Simulation summary

With MACE-MPA-0 (machine-learned potential), we obtain for Ta2Ag (No. 129) (on the lattice of Ta2Pd) a lowest optical phonon at the zone centre (negative if imaginary) of 71.57 cm⁻¹.
With PBEsol, we obtain for LaAuO3 (No. 11) (remark: doubtful) an electron effective mass of 1.90 electron masses.
Calculations on ordered Mg0.2Cd0.8Se0.6S0.4 (No. 5) with PBEsol+D3(BJ) (remark: doubtful: it includes the strain energy of another functional's geometry) yield an energy of mixing from MgCd4S5 and MgCd4Se5 in the I-4 structure of -0.216 meV/atom.
With PBEsol, we obtain for Rb2TiCl6 (P-3m1) (on the lattice of Cs2TiCl6) a static dielectric constant of 11.
With PBEsol, we obtain for CrB-type molybdenum monoboride a volume of 10 Å³ per atom. As measured, MoB (I41/amd) has a volume of 10.23 Å³/atom (diffraction).
With PET-MAD-S 1.6 (machine-learned potential), we obtain for VAu (No. 51) a volume of 15 Å³ per atom.
Calculations on Pt2Fe5Pd (I4/mmm) with TPSS (remark: doubtful: it includes the strain energy of another functional's geometry) yield a formation energy of -0.1 eV per atom.
With r2SCAN, we obtain for ordered Ga0.6Al0.4P0.4Sb0.6 (No. 160) (+1% biaxial strain in the (0001) plane, other dimensions held) a calculated band gap of 0.6 eV.
With PBEsol, we obtain for Pb3Sn2ZnTe6 (No. 12) (remark: doubtful: differences from other cells or methods may come from unequal k-meshes, smearings or other settings) a lowest optical phonon at the zone centre (negative if imaginary) of -47.51 cm⁻¹.
Calculations on MoSi2-type AlAu2 with r2SCAN (remark: without LO-TO splitting) yield a highest zone-center phonon of 193 cm⁻¹.
Calculations on Zr4TeSe3 (I4mm) with PBEsol yield a formation energy of -1.2 eV per atom.
With PBEsol, we obtain for HfNbSi2O7 (No. 5) a volume of 12 Å³ per atom.
Calculations on TiZnAl (No. 187) with SevenNet-l3i5 (machine-learned potential) yield an elastic constant C44 of 53.35 GPa, a Poisson's ratio (Hill average) of 0.357, a longitudinal speed of sound in a polycrystal of 6.027 km/s, a transverse speed of sound in a polycrystal of 2.839 km/s and an elastic Debye temperature of 380.4 K.
Calculations on ordered In0.5GaAl0.5O3 (No. 148) (-0.75% biaxial strain in the (0001) plane) with HLE16 yield a mean electronic relative permittivity of 3.347, a long-wavelength refractive index (mean over directions) of 1.829 and a birefringence (extraordinary less ordinary index) of -0.136.
With LDA, we obtain for ordered Cd0.2Zn0.8Te (No. 156) a volume of 29 Å³ per atom.
Calculations on Hf2Zr3Zn (P4/mmm) with PBEsol (remark: without LO-TO splitting) yield a highest zone-center phonon of 183 cm⁻¹.
With PET-MAD-S 1.6 (machine-learned potential), we obtain for wurtzite-kesterite AZTS a lowest optical phonon at the zone centre (negative if imaginary) of 28.81 cm⁻¹.
With MS2, we obtain for indium(II) telluride (No. 225) (-2% uniaxial strain along [111]) a density of states within about 0.2 eV of the Fermi level of 0.450 states/eV per atom, a mean Fermi velocity of 10.23 10⁵ m/s, an energy relative to the unstrained cell of 1.358 meV/atom and a uniaxial stress, positive in tension of -0.649 GPa.
With PBEsol, we obtain for Zr3TaC2N2 (No. 166) (-1.5% biaxial strain in the (0001) plane) a volume of 12 Å³ per atom.
With r²SCAN50+SOC, we obtain for LuIn3O4F4 (No. 1) (remark: doubtful: it includes the strain energy of another functional's geometry) an energy of mixing from InOF and LuOF in the P21/c structure of 10.86 meV/atom.
With optB86b-vdW, we obtain for Nb3V2CN4 (P3m1) a density of states within about 0.2 eV of the Fermi level of 0.387 states/eV per atom.
Calculations on ordered Nb2Mo0.5W0.5CN2 (No. 8) with HSE06 yield a density of states within about 0.4 eV of the Fermi level of 0.112 states/eV per atom, a shear modulus (Hill average) of 251.3 GPa, a Young's modulus (Hill average) of 610.9 GPa, a highest zone-centre vibration of the computed cell of 678.9 cm⁻¹, an energy of mixing from Nb2WCN2 and Nb2MoCN2 in the Amm2 structure of -1.543 meV/atom and a Poisson's ratio (Hill average) of 0.215.
Calculations on FeB-type titanium monosilicide (No. 62) (-0.8% biaxial strain in the (100) plane) with SCAN yield a density of states within about 0.2 eV of the Fermi level of 0.273 states/eV per atom, an energy relative to the unstrained cell of 2.314 meV/atom and a mean in-plane stress, positive in tension of -2.692 GPa.
Calculations on MgPd5 (No. 65) (-1.2% biaxial strain in the (001) plane) with r2SCAN yield a lattice constant a of 3.814 Å, a lattice constant b of 11.72 Å, a lattice constant c of 4.008 Å, a density of 10.31 g/cm³, a mean distance to the nearest neighbour of 2.725 Å and a shortest distance from Pd to its first shell of neighbours of 2.720 Å.